compound	symmetry	case	measured	method	remark	electron affinity [eV]
YSc2AlN4	R3m	(11-20) surface, 6.4 Å film	-	DFT-LDA	-	2.6
ScZnAlO4	R3m	(11-20) surface, 8.0 Å film	-	DFT-LDA	-	3.0
(001)-oriented Ruddlesden-Popper Ba₂ZrO₄ surface	No. 139	6.7 Å film	-	vdW-DF-cx	-	0.4
rock-salt CaSe	Fm-3m	(001) surface, 14.7 Å film	CaSe (Fm-3m): electron affinity 2.32 eV (temperature dependence of conductivity and thermionic emission)	HSE06@PBE	-	2.1
In3P2Sb	I-4m2	(100) surface, 4.3 Å film	-	DFT (PBEsol)	-	3.7
(100)-oriented LiP₅ surface	No. 33	10.5 Å film	-	HSE06 hybrid DFT	-	3.6
(100)-oriented CdZn₂S₂Se surface	No. 119	7.9 Å film	-	PBEsol+D3(BJ)	-	4.0
(112̄0)-oriented CuPt-ordered In₀.₅Ga₀.₅Sb surface	-	8.9 Å film	-	r2SCAN meta-GGA	-	3.9
(001)-oriented sodium monosulfide surface	No. 62	16.6 Å film	-	HSE06@PBE	-	1.8
(001)-oriented trirutile-type magnesium ditantalate surface	-	4.6 Å film	-	DFT (PBEsol)	-	5.8
alpha-germanium(II) selenide	No. 62	freestanding sheet, 3 layers	GeSe (Pnma): electron affinity 4.27 eV (ionisation energy less the band gap)	HSE06@PBE	-	3.4
ordered W₀.₅Mo₀.₅S₂	No. 59	freestanding sheet, 3 layers	-	HSEsol	-	4.1
TiSSe	No. 186	freestanding sheet, 1 layer	-	DFT-LDA	-	6.0
(010)-oriented ordered Sc₀.₅In₀.₅N surface	No. 59	6.9 Å film	-	r2SCAN meta-GGA	-	2.6
Ge4H	-	sheet	-	revPBE+D3(BJ)	-	4.2
zinc monoxide	-	thin (101̄0)-oriented layer, about 11 Å thick	-	HSE06@PBE	-	4.9
(112̄0)-oriented GaBSb₂ surface	No. 160	6.1 Å film	-	MS2	-	4.1
hexagonal GST-124	No. 166	freestanding sheet, 2 layers	-	rev-vdW-DF2	-	4.4
BiSbSe₂Te	No. 160	freestanding sheet, 1 layer	-	HSE06 hybrid DFT	doubtful	4.6
Sb4S3Se3	Pmn21	sheet, 1 layer	-	DFT-LDA	doubtful	4.7
hexagonal-diamond Ge	P63/mmc	(11-20) surface, 6.0 Å film, hydrogen-capped	-	DFT (PBE)	-	2.7
TiSiO4	Cmmm	(010) surface, 9.4 Å film	-	DFT-LDA	-	7.1
1T-SnSSe	-	freestanding sheet, 4 layers	-	optB88-vdW	doubtful	6.2
InGa2N3	Cmc21	(100) surface, 9.9 Å film	-	HSE06@PBE	-	4.5